First-principles data

crystal, space group, system, method, result, experimental value
Bi2ZnF8, No. 12, -, DFT-HSE06, calculated band gap 6.19 eV, -
yttrium diselenide, No. 12, -, DFT-HSE06, calculated band gap 1.75 eV, -
Sc4SbTe4, No. 12, -, "the bands' velocities (r2SCAN, with PBEsol's spin-orbit correction)", plasma energy in r2SCAN 2.68 eV, -
BaTe3O8, No. 15, -, DFT-HSE06, volume 16.1 Å³/atom, -
TmGaO3, No. 185, -, DFT-r2SCAN, electronic permittivity by r2SCAN 3.87, -
KNaSe, No. 62, -, vdW-DF-cx, net magnetic moment 0.00 μB/atom, -
HgZnTeSe, No. 160, element: Hg, "r2SCAN+rVV10, harmonic", "lowest optical phonon at Γ (negative if imaginary) by r2SCAN 27 cm⁻¹; highest phonon at Γ without the LO shift by r2SCAN 210 cm⁻¹; lowest phonon among the waves that double the cell (negative if imaginary) by r2SCAN 17 cm⁻¹; most imaginary phonon (negative, or 0 if there is none) by r2SCAN 0 cm⁻¹; top of the phonon spectrum by r2SCAN 228 cm⁻¹; mean phonon frequency by r2SCAN 116 cm⁻¹", -
BaDyCuTe3, No. 63, -, DFT-r2SCAN, density 6.57 g/cm³; energy above competing phases -31 meV/atom, -
VP2O7, No. 4, -, r2SCAN+U, volume 12.6 Å³/atom, volume = 12.38 Å³/atom (diffraction)
Fe3Co4Ge, No. 166, (11-20) surface plane, DFT-r2SCAN, work function 4.80 eV, -
K3In4Bi4, No. 71, -, "phonons alone in r2SCAN, at 300 K", mean free path of electrons at 300 K in r2SCAN 5.2 nm, -
CaZn2Ge2, I4/mmm, (001) surface, r2SCAN+rVV10, work function 3.40 eV, -
Ba4Sb2O, No. 107, -, r2SCAN+rVV10, formation energy -1.81 eV/atom, -
Bi4Te5S, Cm, -, r2SCAN+rVV10, density 7.44 g/cm³; energy above competing phases 28 meV/atom; cohesive energy 2.85 eV/atom, -
CaSc2Se4, Fd-3m, -, "a thermal average over PBEsol's bands (fitted to HSE06's, with spin-orbit coupling)", holes' conductivity mass on HSE06's bands 1.717 mₑ, -
gamma-gallium, -, -, DFT-r2SCAN, net magnetic moment 0.00 μB/atom, -